Computed values

| crystal | symmetry | case | theory | remark | result | experimental value |
|---|---|---|---|---|---|---|
| LaAgSb2 | P4/nmm | at 4 GPa | PET-OMAD-S (machine-learned potential) | without LO-TO splitting | highest zone-center phonon frequency 168 cm-1 | LaAgSb2 (P4/nmm) at ambient pressure: highest zone-centre phonon = 151 cm⁻¹ (single crystal, 295 K, Raman) |
| perovskite-type Sc3BIn | - | - | optB88-vdW | - | theoretical band gap 0.00 eV | - |
| cubic GaAs | - | at 8 GPa | DFT-PBEsol | - | shear modulus (Hill average) 45.46 GPa; Young's modulus (Hill average) 119.2 GPa; elastic constant C11 144.9 GPa; elastic constant C12 85.15 GPa; elastic constant C44 60.25 GPa | GaAs (F-43m) at ambient pressure: shear modulus = 46.6 GPa, Young's modulus = 117 GPa, C11 = 118.1 GPa; GaAs (cubic, F-43m) at ambient pressure: C12 = 53.8 GPa (single crystal), C44 = 59.5 GPa |
| Zn2SSe | P3m1 | -1% biaxial strain in the (0001) plane | revPBE+D3(BJ) | - | theoretical smallest direct gap 1.698 eV | - |
| Ga3AlP4 | P-43m | - | DFT-PBEsol | - | density 3.702 g/cm³; mean distance to the nearest neighbour 2.358 Å; lattice constant a 5.446 Å; mean distance from the P site to its 4 nearest neighbours 2.358 Å | - |
| Ta2NbN3 | R32 | +2.4% biaxial strain in the (0001) plane | DFT-PBEsol | - | lowest optical phonon at the zone centre (negative if imaginary) 200.1 cm⁻¹ | - |
| zinc-blende CdTe | F-43m | (001) biaxial strain, ε_∥ = +1.5%, ε_⊥ = 0 | HSE06@PBE | - | theoretical smallest direct gap 1.292 eV | unstrained CdTe (F-43m): band gap = 1.56 eV (bulk) |
| Ni3CdN | Pm-3m | +3% biaxial strain in the (001) plane, other dimensions held | DFT-PBEsol | - | theoretical band gap 0.00 eV | - |
| rhombohedral BaTiO3 | - | at 5 GPa | PET-OMAD-S (machine-learned potential) | - | volume 12.3 Å³/atom | BaTiO3 (R3m) at ambient pressure: volume = 12.84 Å³/atom (diffraction) |
| AlB2-type TaB2 | P6/mmm | - | PET-OMAD-S (machine-learned potential) | - | volume 9.0 Å³/atom | volume = 8.90 Å³/atom (diffraction) |
| PtAg | R-3m | on the lattice of PtCu | DFT-PBEsol | - | mean distance to the nearest neighbour 2.635 Å; mean distance from the Ag site to its 12 nearest neighbours 2.667 Å | - |
| zinc-blende AlAs | - | uniaxial ε_[110] = -3.6%, ε_⊥ = 0 | DFT-r2SCAN | - | hole mass (harmonic mean over directions) 0.282 m_e; energy relative to the unstrained cell 14.36 meV/atom; uniaxial stress, positive in tension -5.676 GPa | - |
| B2 TiRu | Pm-3m | +1% isotropic strain within the (001) plane | MACE-MPA-0 (machine-learned potential) | - | lowest optical phonon at the zone centre (negative if imaginary) 200.6 cm⁻¹ | - |
| cubic Rb2S | - | -1.6% isotropic strain within the (001) plane | SevenNet-0 (machine-learned potential) | - | energy relative to the unstrained cell 1.959 meV/atom; mean in-plane stress, positive in tension -0.492 GPa | - |
| Sr2ZnP2 | I4/mmm | - | WC | - | mean electron effective mass 0.45 m_e | - |
| TiSiC2 | P-4m2 | - | DFT-PBEsol | - | hole mass (harmonic mean over directions) 1.188 m_e; shear modulus (Hill average) 56.98 GPa; Young's modulus (Hill average) 155.4 GPa; elastic constant C11 358.7 GPa; elastic constant C12 67.88 GPa | - |